DFT-r2SCAN run on VTi₂Si₃C₆ (space group P3m1), under uniaxial strain of +1% in the [112̄0] direction finished: reflectance (589 nm) = 35.87 %, index of refraction n for 589 nm light = 3.830, extinction coefficient at 589 nm = 0.749, index of refraction n for 193 nm light = 1.756, extinction coefficient at 193 nm = 1.828
DFT-r2SCAN run on Ir₃CuAl₆ (space group P3m1), (0001)-plane biaxial strain: -2% finished: cell volume per atom = 15.0 Å3/atom
DD-r2SCANH run on LiBiO2 (space group P21/m) finished: theoretical band gap = 3.92 eV
GFN1-xTB (tight binding) run on Cu₂ZnCl₄ (space group I4̄2m) finished: electron effective mass = 0.71 m_0
B1WC run on C₁₃H₆F₃I₂N (space group P2₁2₁2₁), at 4 GPa finished: theoretical band gap = 2.78 eV
optB88-vdW run on Ru₄CoAu₄ (space group I4/mmm), (100)-plane biaxial strain: -3.6% finished: DOS within ~0.2 eV of EF = 1.167 states/eV per atom, spin polarization around the Fermi energy = -19.98 %, largest on-site spin moment = 1.731 μ_B
PBEsol+SOC run on Fe₂Pt (space group P3̄m1), at 10 GPa finished: DOS within ~0.2 eV of EF = 1.186 states/eV per atom, largest on-site spin moment = 2.728 μ_B, max. abs. orbital moment on a single atom = 0.096 μ_B
DFT-HSE06 run on Na₃Ba₃As₂Bi (space group P6̄2m) finished: cell parameter a = 8.269 angstrom, cell parameter along the c axis = 4.889 angstrom, theoretical density = 4.816 g/cm³, average nearest-neighbor distance = 3.262 angstrom, minimum first-shell coordination distance d_min of Bi = 3.208 angstrom, maximum distance from Bi to its first-shell neighbors = 3.561 angstrom
DFT-PBEsol run on Mg4ZnGa (space group P4/mmm), -1.5% uniaxial strain along [100] finished: DOS within ~0.2 eV of EF = 0.408 states/eV per atom, strain energy = -0.010 meV atom⁻¹, σ_uniaxial (tensile > 0) = -0.072 GPa
HSE06+D3(BJ) run on C₆H₈N₂O₂ (space group P2₁/c) finished: cell volume per atom = 8.7 Å3/atom [experimental value: volume = 9.31 Å³/atom (293 K, diffraction)]
MACE-MPA-0 (machine-learned potential) run on ScHfCoZn (space group P4mm) finished: incompressibility = 90 GPa
MACE-MPA-0 (machine-learned potential) run on MgCo₄Ga₃ (space group P4/mmm) finished: single-crystal elastic constant C44 = 101.7 GPa, ν (Hill average) = 0.282, isotropic aggregate VP = 5.603 km/s, transverse elastic wave velocity in the polycrystal = 3.089 km/s, ΘD (elastic) = 443.6 K